Simulation summary

Formula, Space group, System, Method, Remark, Result, observed
hexagonal ZrNiAl, "P-62m, No. 189", -, GGA-PBEsol, -, density of states within about 0.2 eV of the Fermi level 0.531 states/eV per atom, -
WSe2, -, nanosheet, HSE06@PBE, -, electron affinity 3.08 eV, -
orthorhombic Fe2NiB3, "Cmcm, No. 63", -, PET-OMat-S (machine-learned potential), -, energy of formation -0.33 eV per atom, -
monoclinic LuInTa2O8, "P2, No. 3", -, SevenNet-l3i5 (machine-learned potential), -, energy of formation -2.82 eV per atom, -
cubic BaF2, "Fm-3m, No. 225", -, GGA-PBEsol, -, calculated widest gap near the Fermi level 6.708 eV; calculated gap between filled and empty levels 6.708 eV, band gap = 11.0 eV (cubic fluorite)
Zn3SO2, Cmc21, -, GGA-PBEsol, -, volume 13.8 Å³ per atom, -
tetragonal Sr2NiMoO6, "I4/m, No. 87", "substitutional nitrogen impurity at the oxygen site (N_O) (4-fold site), doped with 8.33% nitrogen", PBE0, "doubtful: the run may have ended in a false, metastable or unconverged electronic or spin state", calculated widest gap near the Fermi level 0.531 eV; calculated gap between filled and empty levels 0.000 eV; largest spin moment on one atom 1.625 μB, "Sr2NiMoO6 (I4/m): band gap = 2.1 eV (nanostructure, optical absorption)"
In2GaAs3, P3m1, "(11-20) surface, 4.2 Å film", PET-MAD-S 1.6 (machine-learned potential), -, surface energy 0.47 J/m², -
Bi2GaAlO6, R3, "Ti substituting for Bi (site 1 of 2), 1 in 8", PBE0+D3(BJ)-ATM, -, calculated gap between filled and empty levels 3.354 eV; net spin moment of the cell 1 μB; largest spin moment on one atom 0.712 μB, -
trigonal Ni2SbPS6, "P31m, No. 157", "neutral missing nickel atom (v_Ni), pure-element reservoirs, 30-atom supercell", rev-vdW-DF2, -, defect formation energy 1.61 eV, -
cubic AlN, "F-43m, No. 216", "(110) slab, 7.7 Å slab", r2SCAN+rVV10, -, electron affinity 2.88 eV, "AlN (phase not stated): electron affinity = 1.9 eV (clean surface, approximate)"
triclinic SbI3Cl3F5, "P1, No. 1", -, PBE+D3(BJ), -, volume 27.0 Å³ per atom, -
trigonal In3Al3P5As, "P3m1, No. 156", "neutral indium-on-aluminum antisite defect (In_Al) (site 3 of 3), pure-element reservoirs, 36-atom supercell", SevenNet-l3i5 (machine-learned potential), -, defect formation energy 0.57 eV, -
loellingite FeAs2, -, "(010) slab, 11.7 Å slab", LDA, doubtful, surface energy 1.74 J/m², -
HfZrNbN3, P3m1, "(11-20) surface, 9.6 Å film", GGA-PBE, -, mean distance to the nearest neighbour 2.143 Å; distance between the film's outermost nuclei 8.019 Å; shortest distance between two atoms 2.024 Å, -
MnNiAl2, P4/mmm, "(110) surface, 5.9 Å film", GGA-PBEsol, doubtful: it includes the strain energy of another functional's geometry, surface energy 2.07 J/m², -
rhombohedral ordered Hg0.8Zn0.2Se, "R3m, No. 160", "(11-20) slab, 8.7 Å slab", GGA-PBE, -, surface energy 0.11 J/m², -
cubic ordered Zn0.75Cd0.25Se, "P-43m, No. 215", "substitutional copper impurity at the cadmium site (Cu_Cd), 1 out of 4", GGA-PBE, -, substitution energy 1.29 eV, -
cubic Heusler Mn3Ge, -, "(110) slab, 8.0 Å slab", GGA-PBEsol, -, work function 4.68 eV, -
hexagonal ordered Mo0.5W0.5Te2, "P-6m2, No. 187", "substitutional sulfur impurity at the tellurium site (S_Te) (next to 3 W), 1 out of 16", GGA-PBEsol, -, calculated widest gap near the Fermi level 0.646 eV; calculated gap between filled and empty levels 0.646 eV, -
rhombohedral Li2TaSbO6, "R-3, No. 148", -, MACE-MPA-0 (machine-learned potential), -, elastic constant C44 112.1 GPa; Poisson's ratio (Hill average) 0.216; longitudinal speed of sound in a polycrystal 6.481 km/s; transverse speed of sound in a polycrystal 3.903 km/s; elastic Debye temperature 579.4 K, -
trigonal NbWSe2Te2, "P3m1, No. 156", -, rev-vdW-DF2, -, density of states within about 0.4 eV of the Fermi level 0.463 states/eV per atom, -
tetragonal YSc2InN4, "I4/mmm, No. 139", "neutral missing yttrium atom (v_Y), 32-atom simulation cell", WC, "doubtful: the moment doesn't fit the electron count, so bands are partly filled on this k-mesh", net spin moment of the cell 1.986 μB; largest spin moment on one atom 0.390 μB, -
SnSiO4, C2221, "Cl substituting for O (site 2 of 2), 12.5% Cl", GGA-PBEsol, doubtful, largest spin moment on one atom 0.341 μB, -
HfZr3N4, Pm-3m, -, WC, doubtful: it includes the strain energy of another functional's geometry, energy of formation -1.92 eV per atom, -
rhombohedral CuAl, "R-3m, No. 166", "(11-20) slab, 5.5 Å slab", r²SCAN, -, surface energy 1.30 J/m², -
cubic CsRbSnCl6, "F-43m, No. 216", -, r²SCAN, -, transverse speed of sound in a polycrystal 1.461 km/s; elastic Debye temperature 154.5 K, -
rhombohedral Ti2N, "R-3m, No. 166", -, GGA-PBE, doubtful: it includes the strain energy of another functional's geometry, energy of formation -1.25 eV per atom, "Ti2N (P42/mnm): formation enthalpy = -397.4 kJ/mol, or -1.373 eV/atom (handbook value quoted as experimental)"
monoclinic Lu2Si2O7, "C2/m, No. 12", -, GGA-PBEsol, -, energy of formation -3.27 eV per atom, -
GaP, -, "substitutional silicon impurity at the gallium site (Si_Ga), 1 out of 16", GGA-PBE, -, substitution energy 1.51 eV, -
cubic KLaHfTiO6, "F-43m, No. 216", -, WC, -, volume 12.7 Å³ per atom, -
Au2WS4, P-42m, "sheet, 2 layers", MACE-MPA-0+D3(BJ) (machine-learned potential), -, cleavage energy 0.48 J/m², -